[MS-B86bl] In2BiSe (space group R-3m): density of states within about 0.2 eV of the Fermi level = 0.393 states/eV per atom, mean Fermi velocity = 8.978 10⁵ m/s
[DFT (r2SCAN)] α-AgGaO2 (space group R-3m): volume = 12.0 Å³/atom; vs measured: AgGaO2 (Pna21): volume 13.59 Å³/atom (293 K, diffraction)
[DFT (r2SCAN)] Mo3Cu2 (space group I4/mmm): formation energy = 0.26 eV/atom
[MACE-MPA-0 (machine-learned potential)] CaBi2 (space group Cmcm): volume = 32.0 Å³/atom; vs measured: volume 30.82 Å³/atom (diffraction)
[DFT (PBEsol)] MgIn2S4 (space group P-42m): mean electron effective mass = 0.20 m_e
[DFT (PBEsol)] BaAuSeF (space group P4/nmm): mean electron effective mass = 0.21 m_e
[DFT (PBEsol)] GaAl2P2Sb (space group I-4m2), at 1 GPa: lowest optical phonon at the zone centre (negative if imaginary) = 68.94 cm⁻¹, mean lattice thermal conductivity at 300 K = 22.46 W/(m K), lattice thermal conductivity across the c axis at 300 K = 26.12 W/(m K), mean lattice thermal conductivity at 300 K with a single isotope of each element = 22.99 W/(m K)
[optB88-vdW] YCuIn5 (space group P4/mmm): formation energy = -0.21 eV/atom
[DFT (PBEsol)] Hf3Zr3C (space group P1): volume = 20.0 Å³/atom
[DD-RSH-CAM] BeCd2ZnS4 (space group R3m), ε = +2.4% along [11-20], all other strain components zero: calculated smallest direct gap = 3.090 eV
[hybrid DFT (HSE06)] TaW2 (space group Fd-3m): formation energy = 0.06 eV/atom
[SG4] PtAg (space group P63/mmc): calculated band gap = 0.00 eV